SrAu₂Ga₂ (P4/nmm, no. 129), at 3 GPa; HSEsol+SOC; volume 20.0 Å^3/atom
ScSbGa₂O₆ (R3, no. 146); r²SCAN; volume 11.3 Å^3/atom
SrPdBr₆ (R3̄, no. 148); PBEsol; volume 29.2 Å^3/atom
Mo₂Co₃Pt₂Ni (I4̄m2, no. 119); PET-OMat-S (machine-learned potential); volume 13.0 Å^3/atom
kesterite copper zinc tin selenide (I4̄, no. 82), ε_biax = +0.75% in the (110) plane; PBEsol; volume 22.9 Å^3/atom; vs experimental value: unstrained Cu2ZnSnSe4 (I-42m): volume = 22.93 Å³/atom (diffraction)
ordered Hg₀.₄Cd₀.₆Se₀.₈Te₀.₂ (Imm2, no. 44), ε_biax = -2% in the (100) plane; SOGGA11; volume 32.5 Å^3/atom
La2Y3LuO9 (P3m1), -1.6% biaxial strain in the (10-10) plane; HSE06; volume 14.2 Å^3/atom
delafossite ScCuO2 (R-3m), +4.5% biaxial strain in the (11-20) plane; PBEsol; volume 13.3 Å^3/atom; vs experimental value: unstrained ScCuO2 (R-3m): volume = 12.75 Å³/atom (diffraction)
WN (tungsten mononitride) (I4₁md, no. 109); PBEsol; volume 10.1 Å^3/atom; vs experimental value: WN (P-6m2): volume = 10.23 Å³/atom (diffraction)
SiSSe (Ima2, no. 46); PET-OMat-S+D3(BJ) (machine-learned potential); volume 25.8 Å^3/atom
ordered VTe₀.₇₅Se₁.₂₅ (Pm, no. 6); r²SCAN; volume 21.6 Å^3/atom
ZrN (zirconium(III) nitride) (P6₃/mmc, no. 194); r²SCAN; volume 12.3 Å^3/atom; vs experimental value: ZrN (Fm-3m): volume = 11.99 Å³/atom (diffraction)
Cs2TaOBr5 (I4mm), at 4.5 GPa; PBEsol; volume 27.1 Å^3/atom
Cd₂HgS₃ (Imm2, no. 44); vdW-DF; volume 27.1 Å^3/atom
Ca2Ir3As4 (P4mm); TM; volume 18.6 Å^3/atom
HgN₃ (mercury(I) azide) (P2₁/c, no. 14), at 2 GPa; HSE06+D3; volume 15.8 Å^3/atom
Kr (krypton) (Fm3̄m, no. 225), at 1.5 GPa; r2SCAN+D4; volume 37.0 Å^3/atom
Ta₅Ru (Cmmm, no. 65); rVV10; volume 17.7 Å^3/atom
ordered RbTe₀.₇₅Se₀.₂₅ (Pm, no. 6); PBEsol; volume 36.6 Å^3/atom
La4RhAu2In (R-3m), at 3 GPa; PET-MAD-S 1.6 (machine-learned potential); volume 25.2 Å^3/atom
Hg₇Ag₂ (P3̄1m, no. 162); PBEsol; volume 21.1 Å^3/atom
CsKMnCl₄Br₂ (I4̄m2, no. 119); r²SCAN; volume 29.4 Å^3/atom
Sb₂O₂Te (I4/mmm, no. 139); r²SCAN; volume 18.7 Å^3/atom
Fe₂PtNi₉ (P4/mmm, no. 123); MACE-MPA-0 (machine-learned potential); volume 11.5 Å^3/atom